1. L10 titanium aluminide, ε_[110] = +2%, uniaxial: RPBE N(E) within ~0.2 eV of E$_{F}$ 0.928 states/eV per atom, ⟨v$_{F}$⟩ 3.630 10⁵ m/s, isotropically averaged Drude plasma energy 4.734 eV, (ρλ)_avg over directions 9.044 10⁻¹⁶ Ω m², elastic strain energy 2.480 meV/atom, longitudinal stress in uniaxial tension (+) or compression (−) 2.471 GPa
2. MoCo2Al (P4/mmm), on the lattice of NbCo2Al: DFT-PBE N(E) within ~0.2 eV of E$_{F}$ 0.589 states/eV per atom, ⟨v$_{F}$⟩ 3.347 10⁵ m/s
3. magnesium germanium arsenide (P3m1): DFT-PBEsol N(E) within ~0.2 eV of E$_{F}$ 0.283 states/eV per atom, ⟨v$_{F}$⟩ 2.797 10⁵ m/s
4. NaCl-type yttrium monosulfide, -0.8% (001) biaxial strain: LDA (VWN) N(E) within ~0.2 eV of E$_{F}$ 0.429 states/eV per atom, ⟨v$_{F}$⟩ 9.115 10⁵ m/s
5. WC-type tantalum nitride, ε_[0001] = +3%, uniaxial: DFT-PBEsol N(E) within ~0.2 eV of E$_{F}$ 0.034 states/eV per atom, elastic strain energy 22.67 meV/atom, longitudinal stress in uniaxial tension (+) or compression (−) 22.36 GPa
6. MoPt2-type VPt2 (Immm): LDA (VWN) N(E) within ~0.2 eV of E$_{F}$ 0.684 states/eV per atom, ⟨v$_{F}$⟩ 4.657 10⁵ m/s
7. gray antimony (Sb): PBEsol+D3 (remark: doubtful) N(E) within ~0.2 eV of E$_{F}$ 0.081 states/eV per atom
8. diniobium carbide (P$\bar{3}$m1), pressurized to 3 GPa: PBE+rVV10L N(E) within ~0.2 eV of E$_{F}$ 0.454 states/eV per atom, ⟨v$_{F}$⟩ 3.086 10⁵ m/s
9. AuIn$_{2}$Sn (P$\bar{6}$m2), keeping the AuAg$_{2}$Sn lattice: DFT-PBE N(E) within ~0.2 eV of E$_{F}$ 0.361 states/eV per atom
10. VC$_{2}$ (P6/mmm), keeping the VB$_{2}$ lattice: DFT-r2SCAN N(E) within ~0.2 eV of E$_{F}$ 0.738 states/eV per atom, ⟨v$_{F}$⟩ 4.587 10⁵ m/s, spin polarization near the Fermi level 46.72 %, largest local spin magnetic moment μ$_{spin}$ 0.974 μ_B
11. B2 CoAl (Pm-3m), +2.25% biaxial strain in the (111) plane, other dimensions held: DFT-PBEsol N(E) within ~0.2 eV of E$_{F}$ 0.462 states/eV per atom, ⟨v$_{F}$⟩ 3.030 10⁵ m/s, isotropically averaged Drude plasma energy 3.975 eV, basal-plane Drude plasma energy ħω_p 3.962 eV, ω$_{p}$ ∥ c 4.000 eV, (ρλ)_avg over directions 16.98 10⁻¹⁶ Ω m²
12. RuMo (P-6m2): DFT-PBEsol N(E) within ~0.2 eV of E$_{F}$ 0.892 states/eV per atom, ⟨v$_{F}$⟩ 5.112 10⁵ m/s, Hill-averaged shear modulus G$_{H}$ 130.2 GPa, VRH-averaged elastic modulus E 341.9 GPa, single-crystal elastic constant C11 473.7 GPa, single-crystal elastic constant C12 250.7 GPa
13. hcp titanium: WC N(E) within ~0.2 eV of E$_{F}$ 1.060 states/eV per atom, ⟨v$_{F}$⟩ 2.599 10⁵ m/s, isotropically averaged Drude plasma energy 3.942 eV, basal-plane Drude plasma energy ħω_p 3.912 eV, ω$_{p}$ ∥ c 4.003 eV, (ρλ)_avg over directions 11.40 10⁻¹⁶ Ω m²; vs experiment: plasma energy 2.52 eV (Drude fit by eye to infrared optical constants)
14. LaGa$_{2}$ (P6/mmm): PBE+rVV10L N(E) within ~0.2 eV of E$_{F}$ 0.535 states/eV per atom, ⟨v$_{F}$⟩ 4.697 10⁵ m/s
15. hcp Tc (P63/mmc): DFT-r2SCAN N(E) within ~0.2 eV of E$_{F}$ 0.940 states/eV per atom, ⟨v$_{F}$⟩ 5.265 10⁵ m/s, isotropically averaged Drude plasma energy 8.330 eV, basal-plane Drude plasma energy ħω_p 7.722 eV, ω$_{p}$ ∥ c 9.428 eV, (ρλ)_avg over directions 4.877 10⁻¹⁶ Ω m²
16. aluminum, +1.6% biaxial (111) strain at constant perpendicular cell length: DFT-PBEsol N(E) within ~0.2 eV of E$_{F}$ 0.399 states/eV per atom, ⟨v$_{F}$⟩ 14.97 10⁵ m/s, isotropically averaged Drude plasma energy 12.51 eV, basal-plane Drude plasma energy ħω_p 12.57 eV, ω$_{p}$ ∥ c 12.38 eV, (ρλ)_avg over directions 4.966 10⁻¹⁶ Ω m²; vs experiment: unstrained Al (Fm-3m): plasma energy 12.3 eV (Drude fit to optical data), product of resistivity and mean free path 7.6 10⁻¹⁶ Ω m² (single crystal, by Fuchs' model, residual resistivity against thickness)
17. Li$_{5}$Zn$_{2}$ (R$\bar{3}$m): DFT-r2SCAN N(E) within ~0.2 eV of E$_{F}$ 0.410 states/eV per atom
18. fluorite-type titanium hydride, +1% (001) biaxial strain: DFT-r2SCAN N(E) within ~0.2 eV of E$_{F}$ 0.466 states/eV per atom, ⟨v$_{F}$⟩ 2.184 10⁵ m/s, isotropically averaged Drude plasma energy 3.073 eV, basal-plane Drude plasma energy ħω_p 3.083 eV, ω$_{p}$ ∥ c 3.053 eV, (ρλ)_avg over directions 13.43 10⁻¹⁶ Ω m²
19. C15 TaV2 (Fd-3m), at 4 GPa: DFT-PBE N(E) within ~0.2 eV of E$_{F}$ 1.340 states/eV per atom
20. Pb (Fm-3m): DFT (LDA) N(E) within ~0.2 eV of E$_{F}$ 0.480 states/eV per atom, ⟨v$_{F}$⟩ 14.59 10⁵ m/s
21. B2 RuGa (Pm$\bar{3}$m): DFT-PBEsol N(E) within ~0.2 eV of E$_{F}$ 0.888 states/eV per atom, ⟨v$_{F}$⟩ 4.823 10⁵ m/s, isotropically averaged Drude plasma energy 7.534 eV, (ρλ)_avg over directions 5.705 10⁻¹⁶ Ω m²
22. hcp scandium (P6$_{3}$/mmc): DFT-PBEsol N(E) within ~0.2 eV of E$_{F}$ 1.916 states/eV per atom, ⟨v$_{F}$⟩ 2.446 10⁵ m/s, isotropically averaged Drude plasma energy 3.962 eV, basal-plane Drude plasma energy ħω_p 3.221 eV, ω$_{p}$ ∥ c 5.132 eV, (ρλ)_avg over directions 8.633 10⁻¹⁶ Ω m²
23. AlB2-type ScB2 (P6/mmm): DFT-PBE N(E) within ~0.2 eV of E$_{F}$ 0.310 states/eV per atom, ⟨v$_{F}$⟩ 5.963 10⁵ m/s
24. PdAuInSb (P3m1): DFT-PBEsol N(E) within ~0.2 eV of E$_{F}$ 0.349 states/eV per atom, ⟨v$_{F}$⟩ 8.458 10⁵ m/s, Hill-averaged shear modulus G$_{H}$ 29.78 GPa, VRH-averaged elastic modulus E 81.84 GPa, single-crystal elastic constant C11 133.1 GPa, single-crystal elastic constant C12 100.6 GPa
25. Cr (Im-3m): DFT-PBE N(E) within ~0.2 eV of E$_{F}$ 0.700 states/eV per atom, ⟨v$_{F}$⟩ 5.208 10⁵ m/s, Hill-averaged shear modulus G$_{H}$ 124.8 GPa, VRH-averaged elastic modulus E 322.7 GPa, single-crystal elastic constant C11 494.4 GPa, single-crystal elastic constant C12 141.7 GPa; vs experiment: shear modulus 115.4 GPa, Young's modulus 279.1 GPa (293 K), C11 339.8 GPa (bcc, 298 K), C12 66 GPa (single crystal)
26. TaVN$_{2}$ (Pmm2), keeping the TaNbN$_{2}$ lattice: DFT-PBEsol N(E) within ~0.2 eV of E$_{F}$ 0.096 states/eV per atom
27. YTl (Pm$\bar{3}$m), keeping the MgTl lattice: DFT-PBE N(E) within ~0.2 eV of E$_{F}$ 0.661 states/eV per atom, ⟨v$_{F}$⟩ 3.613 10⁵ m/s
28. rock-salt ZrN (Fm-3m), at 10 GPa: DFT-PBEsol N(E) within ~0.2 eV of E$_{F}$ 0.311 states/eV per atom, ⟨v$_{F}$⟩ 10.74 10⁵ m/s, Hill-averaged shear modulus G$_{H}$ 171.5 GPa, VRH-averaged elastic modulus E 434.9 GPa, single-crystal elastic constant C11 681.1 GPa, single-crystal elastic constant C12 128.3 GPa; vs experiment: ZrN (Fm-3m) at ambient pressure: C12 88 GPa (295 K, neutron scattering); ZrN (cubic rocksalt, Fm-3m) at ambient pressure: shear modulus 157 GPa; ZrN (fcc, Fm-3m) at ambient pressure: Young's modulus 510 GPa; ZrN (rock salt, Fm-3m) at ambient pressure: C11 471 GPa
29. palladium ditelluride (P$\bar{3}$m1), +1.6% (0001) biaxial strain: DFT-PBEsol N(E) within ~0.2 eV of E$_{F}$ 0.473 states/eV per atom, ⟨v$_{F}$⟩ 6.842 10⁵ m/s, isotropically averaged Drude plasma energy 5.742 eV, basal-plane Drude plasma energy ħω_p 5.989 eV, ω$_{p}$ ∥ c 5.214 eV, (ρλ)_avg over directions 12.39 10⁻¹⁶ Ω m²; vs experiment: PdTe2 (P-3m1): plasma energy 4.5 eV (roughly, in the basal plane, at a low temperature, from the optical conductivity's spectral weight, on a single crystal); unstrained PdTe2 (P-3m1): plasma energy 4.5 eV (in the basal plane, 10 K, infrared reflectivity)
30. Ru$_{2}$Si (P$\bar{6}$2m), keeping the Pd$_{2}$Si lattice: DFT-PBEsol N(E) within ~0.2 eV of E$_{F}$ 1.207 states/eV per atom, spin polarization near the Fermi level -20.55 %, largest local spin magnetic moment μ$_{spin}$ 0.363 μ_B
31. CuTiS$_{2}$ (P$\bar{3}$m1): RPBE N(E) within ~0.2 eV of E$_{F}$ 0.660 states/eV per atom, ⟨v$_{F}$⟩ 3.148 10⁵ m/s
32. TiAgAl (I4mm), keeping the TiCuAl lattice: DFT-r2SCAN N(E) within ~0.2 eV of E$_{F}$ 0.515 states/eV per atom, ⟨v$_{F}$⟩ 4.048 10⁵ m/s, isotropically averaged Drude plasma energy 4.292 eV, basal-plane Drude plasma energy ħω_p 4.287 eV, ω$_{p}$ ∥ c 4.301 eV, (ρλ)_avg over directions 12.14 10⁻¹⁶ Ω m²